orthorhombic BN (Fmm2), freestanding sheet, 3-layer-thick film | GGA-PBE | ionisation energy 5.71 eV
trigonal Sn2GeSe6 (P-31m), freestanding sheet, 2-layer-thick film | PBE+D3(BJ) | hole conductivity effective mass (directional harmonic mean) 0.310 m0
monoclinic AlBr3 (C2/m) | PBE+D3(BJ) | V/N 27.1 Å3/atom; vs experimental value: AlBr3 (P21/c): volume 34.16 Å³/atom (293 K, diffraction)
rhombohedral Cd2SeTe (R3m), Cd(Te) (q = 0) center, supercell size: 28 atoms | GGA-PBEsol | mean outward relaxation of the nearest neighbours around the defect -0.041 Å | maximum host-atom displacement 0.337 Å
nickeline (NiAs) (P63/mmc), (11-20) surface, 9.1 Å film | LDA (remark: doubtful: it includes the strain energy of another functional's geometry) | surface energy 1.31 J m⁻²
rhombohedral GaSbP6 (R3m), Zn(Ga) center, at a (0001) biaxial strain of +2% (ordered structure's axes), site fraction 1/4 | GGA-PBEsol | lattice parameter a 7.413 Å | lattice parameter c 9.594 Å | average bond length at the dopant site (6 nearest neighbors) 2.733 Å | volumetric strain based on volume per atom -0.058 %
SrBiS2F, V(S) (q = 0) center (5-fold site) in a sheet, supercell size: 20 atoms | GGA-PBEsol | calculated gap between the highest occupied and lowest unoccupied levels 0.000 eV
rhombohedral Ca2N (R-3m) | PET-MAD-S 1.6 (machine-learned potential) | V/N 23.8 Å3/atom; vs experimental value: volume 24.02 Å³/atom (298 K, diffraction)
orthorhombic Ta2NbWAl12 (Pmmm), V(Al) (q = 0) center (site 5 of 6), supercell size: 32 atoms | GGA-PBEsol | D(E) averaged from about 0.4 eV below to about 0.4 eV above E_F 0.244 states/eV per atom
monoclinic Ir4NiPd3Ge3Si5 (Pm) | PET-OMat-S (machine-learned potential) | bulk modulus 164 GPa
PtPb, (10-10)-oriented film, about 11 Å thick, with tin in place of the outermost lead | GGA-PBE | workfunction 4.34 eV
Y2C electride (R-3m) | GGA-PBE | lattice parameter a 3.600 Å | lattice parameter c 18.37 Å | volumetric mass density 4.585 g/cc | average distance from each atom to its closest neighbor 2.476 Å | shortest interatomic contact 2.476 Å; vs experimental value: a = 3.616, c = 17.965 Å
orthorhombic BiTaTe4 (100) (Pmn2_1), d_slab = 7.8 Å | PW91 | ionisation energy 4.65 eV
rhombohedral ScInO3 (R3c) | GGA-PBEsol | V/N 12.2 Å3/atom
WMoGe2Si2 (Amm2), (010) surface, 7.0 Å film | revPBE | D(E) averaged from about 0.2 eV below to about 0.2 eV above E_F 0.689 states/eV per atom
wurtzite CdO (11-20), d_slab = 3.6 Å | HSE03 | calculated minimum vertical band gap 2.354 eV; vs experimental value: CdO (Fm-3m): smallest direct gap 2.29 eV (polycrystal, Burstein-shifted, degenerate n-type, 0.9-1.6e20 electrons per cm3, photocurrent quantum-yield spectra)
IrPt (P4/mmm) | GGA-PBE | V/N 15.1 Å3/atom
AlBN2, (010)-oriented film, thickness t ≈ 10 Å (ordered-cell indices) | GGA-PBE | lattice parameter a 2.837 Å | lattice parameter b 4.580 Å | average distance from each atom to its closest neighbor 1.664 Å | z_max − z_min of the atomic positions 8.184 Å
MgZnO2 (R-3m), neutral Zn vacancy, 52-atom cell, from the pure elements | SevenNet-0 (machine-learned potential) | formation energy E_f 2.76 eV
monoclinic Zr2TiSe6 (C2/m), freestanding sheet, number of layers: 1 | rev-vdW-DF2 | ionisation energy 5.52 eV
monoclinic Fe4Ni (C2/m) | MACE-MPA-0 (machine-learned potential) | arithmetic mean of the Voigt and Reuss shear moduli 75.97 GPa | Young's modulus E in the Hill approximation 200.1 GPa
tetragonal TiTaNbC3 (110) (I4mm), d_slab = 6.7 Å | GGA-PBEsol | D(E) averaged from about 0.2 eV below to about 0.2 eV above E_F 0.242 states/eV per atom
monoclinic AlGa3O6 (Cm) | LAK (remark: doubtful: it includes the strain energy of another functional's geometry) | E_f -2.48 eV/atom
MoS2, S(Mo) (q = 0) center in a sheet, -2.4% in-plane biaxial strain, 36-atom supercell | GGA-PBE | ionisation energy 5.42 eV